Ir1 Nb3 in Pm-3n, +2.4% (001) biaxial strain, out-of-plane dimension fixed by r2SCAN meta-GGA (remark: doubtful: the k-mesh, or the interpolation on it, may be too coarse) → average DOS within approximately ±0.2 eV of the Fermi level 0.565 states/eV per atom
α-GeTe in R3m by DFT-LDA → bulk modulus K 48 GPa; vs measured: bulk modulus = 38.7 GPa (rhombohedral, ceramic, 300 K, derived from ultrasonic sound velocities)
Bi1 Cl1 Hg2 in R3m, under 1 GPa by DFT (PBE) → average DOS within approximately ±0.2 eV of the Fermi level 0.197 states/eV per atom
Hf1 N1 in P6_3/mmc, initially P63/mmc by PET-MAD-S 1.6 (machine-learned potential) → formation energy -1.9 eV atom⁻¹; vs measured: Hf1 N1 (B1, Fm-3m): formation enthalpy = -88.2 kcal/mol (298 K)
Al1 Ge1 Mo6 in Pm-3 by PET-MAD-S 1.6 (machine-learned potential) → modulus of rigidity (Hill average) 124.8 GPa, modulus of elasticity (Hill average) 306.7 GPa, C11 393.7 GPa, C12 85.76 GPa, C44 108.4 GPa, Poisson's ratio (Hill) 0.229
Mo2 W1 in Fmmm, biaxial ε_∥ = -0.75%, (001) plane by DFT (PBE) → longest W–X distance (X = first-shell neighbor) 2.755 angstrom, lattice strain Δd/d_0 of the (001) planes 0.663 %
BiSbTe3 in Pmc21 by DFT (PBE) → conduction-band effective mass 0.24 m_e
tetragonal BiOI in P4/nmm, biaxial ε_∥ = +1.6%, (001) plane by PBE+D3(BJ) → lattice strain Δd/d_0 of the (001) planes -1.831 %
Hf1 O8 Zr3 in Immm by SevenNet-l3i5+D3(BJ) (machine-learned potential) → V/N 13 Å3/atom
C1 O8 Si1 Sn2 in Cmmm by DFT (PBEsol) → V/N 11 Å3/atom
MgGeO3 in P4mm by MACE-MPA-0+D3(BJ) (machine-learned potential) → lowest optical-branch frequency at the BZ center (negative for an imaginary mode) -73.40 cm^-1
Ge3 Si5 in P3m1, +5.4% shear, axes [1-100] and [11-20] by r2SCAN meta-GGA → calculated VBM–CBM gap 0.0 eV
In1 Lu1 O3 in R-3 by PBEsol0 → calculated VBM–CBM gap 5.0 eV
O9 Pb3 Ti2 Zr1 in Cm, biaxial ε_∥ = +0.5%, (001) plane by WC (remark: doubtful) → conduction-band effective mass 0.84 m_e
Ag1 As2 Cu1 Se2 in Pmn2_1 by PBE+D3(BJ) → average DOS within approximately ±0.4 eV of the Fermi level 0.155 states/eV per atom
InScAsCl in R3m, at 8 GPa by GW (G0W0@PBE) → calculated minimum direct band gap 1.617 eV